Computed values

Within MACE-MPA-0 (machine-learned potential), Hf$_{2}$Ni$_{2}$Al (space group P4/mbm, tetragonal) is found to have a K$_{0}$ of 139 GPa.
Within LDA, the (10-10) surface of Ti4Al2CN (space group P-3m1) (7.8 Å film) is found to have a DOS within ~0.2 eV of E$_{F}$ of 0.734 states/eV per atom.
Within vdW-DF, LaY$_{3}$Se$_{4}$ (space group Pm$\bar{3}$m, cubic) is found to have a volume of 26.6 Å³ per atom.
The (11$\bar{2}$0) facet of delafossite YCuO$_{2}$ (space group R$\bar{3}$m, rhombohedral) (3.5 Å thick) was studied in revPBE, where its valence band maximum below the vacuum level equals 4.53 eV.
Within LDA, an isolated sheet of HfSSe is found to have a valence band maximum below the vacuum level of 6.00 eV.
Within PBE+D3(BJ), the (010) facet of Ga$_{3}$P$_{2}$As (space group Cm, monoclinic) (5.8 Å thick) (remark: doubtful: it includes the strain energy of another functional's geometry) is found to have a γ$_{surf}$ of 0.96 J m⁻².
Fe$_{2}$CoCu (space group Pmmm, orthorhombic) was studied in LDA, where its volume equals 10.5 Å³ per atom.
The (010) facet of tantalum pentoxide (Ta$_{2}$O$_{5}$) (space group Pmmn, orthorhombic) (13.0 Å thick) was studied in PBE, where its valence band maximum below the vacuum level equals 5.41 eV.
In experiments on LaCl3 (P63/m), the static permittivity is 8.45 (hexagonal, single crystal, in the basal plane, 293 K, IR reststrahlen reflection fit). hexagonal lanthanum chloride (space group P6$_{3}$/m, hexagonal) was studied in PBEsol, where its ε$_{s}$ equals 9.2.
A (11$\bar{2}$0) slab of SrMg$_{2}$CO (thickness t ≈ 8 Å (ordered-cell indices), Ba substitution at the outermost Sr sites) was studied in HSE06 (remark: doubtful: the step to a band edge, which was taken from another method's bands, may not hold here), where its electron affinity χ equals 2.61 eV.
The (001) surface of TiGeO4 (space group P21/c) (4.9 Å film) was studied in PBEsol, where its mean NN distance equals 1.800 Å, its separation of the film's two opposite outermost atomic planes equals 3.991 Å and its shortest interatomic distance equals 1.783 Å.
The (001) facet of Hf$_{2}$Au (space group I4/mmm, tetragonal) (11.6 Å thick) was studied in PBEsol, where its γ$_{surf}$ equals 2.91 J m⁻².
HfTaB$_{4}$ (space group Immm, orthorhombic) was studied in PET-OMat-S (machine-learned potential), where its K$_{0}$ equals 268 GPa.
Within revPBE+D3(BJ), a B$_\text{Si}$ center (site 3 of 4) in ordered Sn$_{0.1}$Si$_{0.4}$Ge$_{0.5}$ (space group Cm, monoclinic) (on 1 of 12 sublattice sites) (remark: doubtful: it includes the strain energy of another functional's geometry) is found to have an energy of substitution of 0.67 eV.
Ti6CSi2 (space group P-62m) was studied in PBE, where its a-axis length equals 6.728 Å, its unit cell dimension c equals 3.265 Å, its volumetric mass density equals 4.609 g/cc, its mean NN distance equals 2.474 Å and its average distance from C to its 6 nearest neighbors equals 2.280 Å.
A Ga$_\text{Si}$ center (site 3 of 3) in ordered Ge$_{0.5}$Si$_{1.5}$C$_{3}$ (space group Cm, monoclinic) (16.7% Ga doping) was studied in PBE+D3(BJ), where its DOS within ~0.4 eV of E$_{F}$ equals 0.122 states/eV per atom.
Within LDA, Ti substituting for Sc in ScGe2SbTe5 (space group P3m1) (1 in 4) is found to have a calculated widest gap in the density of states around E$_{F}$ of 0.231 eV and a calculated occupied-unoccupied gap of 0.000 eV.
A Na$_\text{i}^{×}$ center in Na$_{6}$CdCl$_{8}$ (space group Fm$\bar{3}$m, cubic) (supercell size: 30 atoms) was studied in vdW-DF (remark: doubtful), where its total spin magnetic moment of the cell equals 0.110 Bohr magnetons and its largest local magnetic moment (spin contribution) equals 0.062 Bohr magnetons.
Within PBEsol, the (010) facet of TaVH (space group Cm, monoclinic) (6.4 Å thick) is found to have a DOS within ~0.2 eV of E$_{F}$ of 0.945 states/eV per atom.
An Ag$_\text{Se}^{×}$ center in AgSe (space group F$\bar{4}$3m, cubic) (supercell size: 32 atoms) was studied in PBE, where its DOS within ~0.4 eV of E$_{F}$ equals 0.769 states/eV per atom.
An isolated sheet of ordered HfS$_{1.5}$Se$_{0.5}$ (space group Cm, monoclinic) (3-layer) was studied in r2SCAN+D3(BJ), where its mean NN distance equals 2.559 Å, its thickness between the outermost atoms equals 15.04 Å and its avg. interlayer spacing equals 5.999 Å.
ZrV$_{3}$ (space group Fm$\bar{3}$m, cubic) was studied in PBE, where its volume equals 15.6 Å³ per atom.
Pb2CdHg3Se2Te4 (space group Cm) was studied in PBEsol, where its electron band mass equals 0.20 m₀.
The (100) facet of TaW (space group Cmmm, orthorhombic) (9.7 Å thick) was studied in r2SCAN (remark: doubtful: it includes the strain energy of another functional's geometry), where its γ$_{surf}$ equals 3.70 J m⁻².
ordered W$_{0.75}$Mo$_{0.25}$SSe (space group P3m1, trigonal) was studied in PBE+D3(BJ), where its a-axis length equals 3.213 Å and its unit cell dimension c equals 24.92 Å.
Within PBEsol, the (11$\bar{2}$0) facet of In$_{2}$GaN$_{3}$ (space group P3m1, trigonal) (3.4 Å thick) is found to have a γ$_{surf}$ of 1.18 J m⁻².
Within PET-MAD-S 1.6 (machine-learned potential), the (100) surface of LiCu3 (space group I4/mmm) (3.6 Å film) is found to have a γ$_{surf}$ of 1.22 J m⁻².
Measurements on HfO2 (P21/c) find a volume of 11.53 Å³/atom (diffraction). Within PBE+D3(BJ), hafnium oxide (HfO$_{2}$) (space group P$\bar{3}$m1, trigonal) is found to have a volume of 13.9 Å³ per atom.
The (100) facet of Li$_{2}$MgZrO$_{4}$ (space group I$\bar{4}$m2, tetragonal) (10.5 Å thick) was studied in optB86b-vdW, where its valence band maximum below the vacuum level equals 5.37 eV.
A C$_\text{N}^{×}$ center in Hf$_{2}$Zr$_{2}$C$_{3}$N (space group R3m, rhombohedral) (supercell size: 32 atoms) was studied in LAK, where its DOS within ~0.4 eV of E$_{F}$ equals 0.130 states/eV per atom.
Within PBEsol, a Ge$_\text{Al}$ center (site 3 of 4) in ordered In$_{0.2}$Al$_{0.8}$P$_{0.6}$As$_{0.4}$ (space group Imm2, orthorhombic) (on 1 of 12 sublattice sites) is found to have a calculated widest gap in the density of states around E$_{F}$ of 0.898 eV and a calculated occupied-unoccupied gap of 0.000 eV.
Within r2SCAN, ThPd (space group Pnma, orthorhombic) is found to have a DOS within ~0.4 eV of E$_{F}$ of 0.828 states/eV per atom.